DFT results

According to r2SCAN meta-GGA, O7 P2 Ru2 (space group P-31m) has a volume of 12.5 Å³/atom.
According to r2SCAN meta-GGA, C3 Ti2 W1 (space group R-3m) has a volume of 10.1 Å³/atom.
At the r2SCAN meta-GGA level, anti-Th3P4-type Sm4Bi3 shows a volume of 31.3 Å³/atom.
According to DFT (PBE), B1 Ir1 W1 (space group Pnma) has a volume of 12.2 Å³/atom.
According to r2SCAN+rVV10, B1 F1 O3 Si1 (space group P21) has a volume of 10.4 Å³/atom.
According to r2SCAN meta-GGA, Au2 Ge2 Sr1 (space group I4/mmm) has a volume of 21.4 Å³/atom. When Au2 Ge2 Sr1 (I4/mmm) is measured, the volume is 21.05 Å³/atom (diffraction).
According to r2SCAN meta-GGA, LaAgO3 (space group Pbcm) has a volume of 15.0 Å³/atom.
According to DFT (PBE), beta-SnS (space group Cmcm) has a volume of 25.1 Å³/atom. When SnS (Pnma) is measured, the volume is 24.19 Å³/atom (diffraction).